DFT results

MgCdHg2S4 in I-42m; HISS (remark: without LO-TO splitting); highest optical phonon frequency at Γ: 339 cm⁻¹
LiClF2 in R-3m; r2SCAN (remark: without LO-TO splitting); highest optical phonon frequency at Γ: 492 cm⁻¹
ordered In0.2Ga0.8N in I-4m2; HSE06 (remark: without LO-TO splitting); highest optical phonon frequency at Γ: 709 cm⁻¹
NaZr2BiTe2 in R-3m, at p = 3 GPa; PET-OMAD-S (machine-learned potential) (remark: doubtful: it relaxed to a cell whose proportions differ from the given one's by over 8%; without LO-TO splitting); highest optical phonon frequency at Γ: 227 cm⁻¹
CdHgMg4S6 in P3m1; HSE06 (remark: without LO-TO splitting); highest optical phonon frequency at Γ: 399 cm⁻¹
Hf3TiC2N2 in P-6m2; SevenNet-l3i5 (machine-learned potential) (remark: without LO-TO splitting); highest optical phonon frequency at Γ: 682 cm⁻¹
Pb2HgSTe2 in P-3m1; PET-OMat-S (machine-learned potential) (remark: without LO-TO splitting); highest optical phonon frequency at Γ: 163 cm⁻¹
ordered Mg0.4Cd0.2Zn0.4O in R-3m; PET-MAD-S 1.6 (machine-learned potential) (remark: without LO-TO splitting); highest optical phonon frequency at Γ: 628 cm⁻¹
Ga2GeSe in I-42d, at p = 6 GPa; HSE06 (remark: without LO-TO splitting); highest optical phonon frequency at Γ: 324 cm⁻¹
BeAg2SnTe4 in I-42m, +2.25% [100]/[001] shear strain; PET-OMAD-S (machine-learned potential) (remark: without LO-TO splitting); highest optical phonon frequency at Γ: 457 cm⁻¹
Te3SeO8 in C2, at 4 GPa; HSE06 (remark: without LO-TO splitting); highest optical phonon frequency at Γ: 851 cm⁻¹
ordered Cd0.8Hg0.2Te in R3m, +3% [11-20]/[0001] shear strain; Stillinger-Weber (force field) (remark: without LO-TO splitting); highest optical phonon frequency at Γ: 203 cm⁻¹
Ta2PtTi3 in R-3m; r2SCAN (remark: without LO-TO splitting); highest optical phonon frequency at Γ: 425 cm⁻¹
Zr2Ir in I4/mcm; PET-OMat-S (machine-learned potential) (remark: without LO-TO splitting); highest optical phonon frequency at Γ: 193 cm⁻¹
InAl2GaAsBi3 in Pm, in the InAl2GaAsSb3 lattice; PET-MAD-S 1.6 (machine-learned potential) (remark: without LO-TO splitting); highest optical phonon frequency at Γ: 342 cm⁻¹
MgZn3S2Se2 in Fmm2; r2SCAN (remark: without LO-TO splitting); highest optical phonon frequency at Γ: 341 cm⁻¹
C15b MgCu4Sn, ε_biax = -1% in the (001) plane; PBEsol (remark: without LO-TO splitting); highest optical phonon frequency at Γ: 325 cm⁻¹
divanadium hydride (V2H) in C222; SOGGA (remark: without LO-TO splitting); highest optical phonon frequency at Γ: 1594 cm⁻¹
Heusler HfRu2Sn in Fm-3m; PET-OMAD-S (machine-learned potential) (remark: without LO-TO splitting); highest optical phonon frequency at Γ: 223 cm⁻¹
rock-salt ScSe in Fm-3m, +1.5% biaxial strain in the (110) plane; HSE06 (remark: without LO-TO splitting); highest optical phonon frequency at Γ: 247 cm⁻¹
SrIn2I4 in C2/m, ε_biax = -0.8% in the (010) plane; rVV10 (remark: without LO-TO splitting); highest optical phonon frequency at Γ: 132 cm⁻¹
low quartz (silicon(IV) oxide), +4.5% [1-100]/[0001] shear strain; r2SCAN (remark: without LO-TO splitting); highest optical phonon frequency at Γ: 1178 cm⁻¹; vs experiment: unstrained SiO2 (P3221): highest zone-centre phonon = 1157 cm⁻¹ (1.5 K, infrared reflectivity fit)
ordered Ta0.75Nb0.25W1.5Mo0.5 in Immm; PET-OMat-S (machine-learned potential) (remark: without LO-TO splitting); highest optical phonon frequency at Γ: 248 cm⁻¹
ordered Hf0.25Zr0.75N in Pmmm; SOGGA11 (remark: without LO-TO splitting); highest optical phonon frequency at Γ: 535 cm⁻¹